{"compound": "post-perovskite MgGeO3", "system": "ε_[010] = +1.5%, uniaxial", "method": "r²SCAN", "static permittivity": 22.4, "observed": "unstrained MgGeO3 (Pbca): static permittivity = 6.8 (polycrystal, microwave dielectric measurement)"}
{"compound": "CdGaAlSeS2Te", "space_group": "P1", "method": "r²SCAN", "static permittivity": 9.3}
{"compound": "La2O3", "space_group": "P-3m1", "system": "pressurized to 8 GPa", "method": "r²SCAN", "static permittivity": 20.9, "observed": "La2O3 (P-3m1) at ambient pressure: static permittivity = 30 (approximate)"}
{"compound": "BiLu2AsO8", "space_group": "C2", "system": "(001)-plane biaxial strain: -1.2%", "method": "r²SCAN", "static permittivity": 16.8}